Calculations on KSrIrH₆ (F-43m) with DFT (LDA) yield a bulk modulus of 41 GPa.
With DFT-PBEsol, we obtain for Ti₃Co₂Ir₃ (P-62m) a bulk modulus of 248 GPa.
Calculations on Ag₃Au₃O₄ (R-3m) with SevenNet-l3i5 (machine-learned potential) yield a bulk modulus of 43 GPa.
Calculations on HfTaC₂ (P4/mmm) with PET-OMAD-S (machine-learned potential) yield a bulk modulus of 268 GPa.
With DFT-PBEsol, we obtain for Ni₂CuIn (I-4m2) a bulk modulus of 164 GPa.
With DFT-PBEsol, we obtain for Fr₂RhF₅ (P4/mmm) a bulk modulus of 25 GPa.
Calculations on BaAg2HfSe4 (I222) with DFT-r2SCAN yield a bulk modulus of 33 GPa.
Calculations on PtNi₅Sn₂ (I4/mmm) with SevenNet-l3i5 (machine-learned potential) yield a bulk modulus of 156 GPa.
Calculations on Ga₃B₃As₄Sb₂ (P3m1) with PET-OMat-S (machine-learned potential) yield a bulk modulus of 73 GPa.
With DFT-PBEsol, we obtain for InAl₅As₄Bi₂ (P3m1) a bulk modulus of 56 GPa.
With DFT-PBEsol, we obtain for CaY₂Te₃ (P-3m1) a bulk modulus of 56 GPa.
With PET-OMat-S (machine-learned potential), we obtain for Au₅InP (P4/mmm) a bulk modulus of 103 GPa.
With PET-OMat-S (machine-learned potential), we obtain for Ca₂MgAl₂Se₆ (P1) a bulk modulus of 26 GPa.
Calculations on AgCdAlS₃ (Cm) with DFT-PBEsol yield a bulk modulus of 68 GPa.
With DFT-r2SCAN, we obtain for CoB (P6₃/mmc) a bulk modulus of 301 GPa.
With DFT-r2SCAN, we obtain for monoclinic HfO2 (P21/c) (at 2 GPa) a bulk modulus of 206 GPa. Experimentally, HfO2 (P21/c) has a bulk modulus of 195 GPa (X-ray diffraction under pressure).
Calculations on Mg₃ZnSi₄O₁₂ (C2) with SevenNet-0 (machine-learned potential) yield a bulk modulus of 101 GPa.
With DFT-PBEsol, we obtain for SrCoO6Br (P312) a bulk modulus of 111 GPa.
With DFT-PBEsol, we obtain for TaV₃WRu (Imm2) a bulk modulus of 246 GPa.
With DFT-PBEsol, we obtain for Ca₄Sn₂SeS₇ (Pm) a bulk modulus of 58 GPa.
With DFT-HSE06, we obtain for PtNiCoAl₃ (P4mm) a bulk modulus of 190 GPa.
Calculations on Sr₄SbAs₃H₄ (Cm) with DFT-PBEsol yield a bulk modulus of 35 GPa.
With PET-OMat-S (machine-learned potential), we obtain for MgHg₂SSe₂ (Cmc2₁) a bulk modulus of 46 GPa.
Calculations on Ti3Te4 (R-3m) with rVV10 yield a bulk modulus of 35 GPa.
Calculations on K₂CaZnSTe₂ (Cm) with DFT-PBEsol yield a bulk modulus of 20 GPa.
Calculations on TiAlC2 (P4/mmm) with PET-OMAD-S (machine-learned potential) yield a bulk modulus of 255 GPa.
Calculations on Ba₂BiSbO₂Te₃ (Cm) with DFT-PBEsol yield a bulk modulus of 35 GPa.
With DFT-HSE06, we obtain for Ba2In3Ge (R-3m) a bulk modulus of 38 GPa.
With SevenNet-l3i5 (machine-learned potential), we obtain for CsAgC₂ (P4/mmm) a bulk modulus of 28 GPa.
With DFT-PBEsol, we obtain for Co2NiSn4 (R-3m) a bulk modulus of 121 GPa.
Calculations on Cd₂Si (Fm-3m) with PET-OMAD-S (machine-learned potential) yield a bulk modulus of 64 GPa.
Calculations on NaNiCl₃ (R-3) with HISS yield a bulk modulus of 35 GPa.